Simulation summary

Calculations on hexagonal ZnMg2BN3 in No. 194 with r2SCAN yield a formation energy of -0.9 eV/atom.

Calculations on anti-NiAs-type NbN (-1.5% [1-100] uniaxial strain) with HISS yield a volume of 10 Å³ per atom. Experimentally, unstrained NbN (P63/mmc) has a volume of 10.55 Å³/atom (diffraction).

Calculations on Ba in Im-3m (+1.5% biaxial strain in the (001) plane) with mBEEF yield a volume of 68 Å³ per atom. Experiment gives unstrained Ba (Im-3m) a volume of 63.44 Å³/atom (300 K, diffraction).

With PET-OMat-S (machine-learned potential), we obtain for In3GaAs3Sb in Pm (+0.75% uniaxial strain along [001]) a volume of 30 Å³ per atom.

With r2SCAN, we obtain for tetragonal Nb-Co-Ga compound NbCoGa2 in No. 123 (remark: without LO-TO splitting) an ω_max(Γ) of 253 1/cm.

Calculations on PbZrO3 in P21/m with DD-RSH-CAM yield a calculated energy gap of 4.4 eV.

With PBEsol, we obtain for cubic Cu-Ni compound Cu3Ni in No. 225 (cell parameters taken from Cu3Al) a net magnetization of 0.0 Bohr magnetons per atom.

With rVV10, we obtain for triclinic AgAs2F12 in No. 2 a volume of 13 Å³ per atom.

With LDA, we obtain for cubic aluminum cobalt silicide (Al3Co4Si4) in No. 217 an electronic DOS in a window of about ±0.4 eV centered on the Fermi energy of 0.392 states/eV per atom.

With r2SCAN, we obtain for tetragonal cesium gold chloride (Cs3Au2Cl) in No. 123 a highest Γ-point phonon frequency of the simulation cell of 120.6 1/cm.

With r2SCAN, we obtain for rhombohedral gold aluminum sulfide (AuAlS2) in No. 166 (+1% (0001) biaxial strain) a volume of 20 Å³ per atom.

With MACE-MPA-0 (machine-learned potential), we obtain for tetragonal ordered Mg0.5Zn0.5O in No. 122 a highest Γ-point phonon frequency of the simulation cell of 503.0 1/cm.

With PBEsol, we obtain for cubic Mg-Ti-Ir-Ga compound MgTiIrGa in No. 216 (remark: doubtful) a direction-averaged optical dielectric constant of 21.52 and a direction-averaged n(0) of 4.639.

With r2SCAN, we obtain for orthorhombic yttrium tungsten nitride (YWN3) in No. 40 a formation energy of -1.2 eV/atom.

With HISS, we obtain for triclinic AuAgN4Te2 in No. 2 (uniaxially strained by +1.5% along [010], zero transverse strain) (remark: doubtful: a control may not isolate what it is meant to, or may not be quite as described) a calculated energy gap of 0.7 eV.

With LDA, we obtain for chalcopyrite CdGeP2 in I-42d (-3% biaxial strain in the (110) plane) (remark: without LO-TO splitting) an ω_max(Γ) of 407 1/cm.